DFT results

| formula | space group | case | theory | result | experiment |
|---|---|---|---|---|---|
| ordered Sn₀.₅Ge₀.₅O | Cm, no. 8 | - | rVV10 | unit cell dimension a 4.962 Å; lattice parameter b 4.703 Å; cell length c 11.70 Å; ρ_calc 5.436 g cm⁻³; average nearest-neighbour interatomic distance 2.020 Å; conventional unit cell angle β 92.09 ° | - |
| HfWO₅ | Pmn2₁, no. 31 | uniaxial [100] strain of -0.5% | PBEsol | unit cell dimension a 3.815 Å; lattice parameter b 3.904 Å; cell length c 13.24 Å; ρ_calc 7.447 g cm⁻³; average nearest-neighbour interatomic distance 1.892 Å; minimum first-shell distance around W 1.782 Å | - |
| BiSbSe₂Te | - | ultrathin sheet | PBE | unit cell dimension a 4.204 Å; average nearest-neighbour interatomic distance 2.922 Å; vertical distance between the top and bottom atoms 7.240 Å | - |
| barium nickel tantalate (Ba₃NiTa₂O₉) | P-3m1, no. 164 | - | r²SCAN | unit cell dimension a 5.761 Å; cell length c 7.088 Å; ρ_calc 7.960 g cm⁻³; average nearest-neighbour interatomic distance 2.163 Å | a = 5.755, c = 7.075 Å (diffraction), density = 8.017 g/cm³ (1:2 ordered hexagonal perovskite, theoretical density from lattice parameters) |
| beta-SbO2 | C2/c | - | PBEsol | unit cell dimension a 12.06 Å; lattice parameter b 4.877 Å; cell length c 5.402 Å; ρ_calc 6.655 g cm⁻³; average nearest-neighbour interatomic distance 2.011 Å; conventional unit cell angle β 105.0 ° | a = 12.057, b = 4.835, c = 5.384 Å (single crystal, single-crystal X-ray diffraction, on the paper's own axes); SbO2 (cervantite, Pna21): density = 6.641 g/cm³ (X-ray density) |
| ordered Ge₁.₅Si₁.₅N₄ | C2, no. 5 | -2.4% biaxial strain parallel to (010) | PBE | unit cell dimension a 9.204 Å; lattice parameter b 6.859 Å; cell length c 6.461 Å; ρ_calc 4.722 g cm⁻³; average nearest-neighbour interatomic distance 1.761 Å; minimum first-shell distance around Ge 1.836 Å | - |
| W₃GeSi₅ | Fmm2, no. 42 | +3% biaxial strain parallel to (001) | PBEsol | unit cell dimension a 4.692 Å; lattice parameter b 14.08 Å; cell length c 7.797 Å; ρ_calc 9.863 g cm⁻³; average nearest-neighbour interatomic distance 2.580 Å; minimum first-shell distance around Ge 2.579 Å | - |
| Pt3NiSi4 | Pm | +2% biaxial strain in the (001) plane | PBE | unit cell dimension a 5.610 Å; lattice parameter b 3.641 Å; cell length c 5.836 Å; ρ_calc 10.54 g cm⁻³; average nearest-neighbour interatomic distance 2.394 Å; minimum first-shell distance around Si 2.369 Å | - |
| Zn2SiGeP4 | Pc | +1.2% biaxial strain in the (010) plane | r²SCAN | unit cell dimension a 6.324 Å; lattice parameter b 6.477 Å; cell length c 9.968 Å; ρ_calc 3.737 g cm⁻³; average nearest-neighbour interatomic distance 2.294 Å; minimum first-shell distance around Ge 2.327 Å | - |
| Sr3Hf2SnO9 | P-3m1 | - | PBEsol | unit cell dimension a 5.775 Å; cell length c 7.073 Å; ρ_calc 7.173 g cm⁻³; average nearest-neighbour interatomic distance 2.210 Å; minimum first-shell distance around Hf 2.041 Å; distance from hafnium to the furthest atom in its first coordination sphere 2.045 Å | - |
| K₂Na₂OBr₂ | I4/mmm, no. 139 | - | PBEsol | unit cell dimension a 5.161 Å; cell length c 14.42 Å; ρ_calc 2.594 g cm⁻³; average nearest-neighbour interatomic distance 2.487 Å | - |
| Ga3PAsSb | Imm2 | - | PBEsol | unit cell dimension a 4.060 Å; lattice parameter b 4.061 Å; cell length c 17.18 Å; ρ_calc 5.124 g cm⁻³; average nearest-neighbour interatomic distance 2.455 Å | - |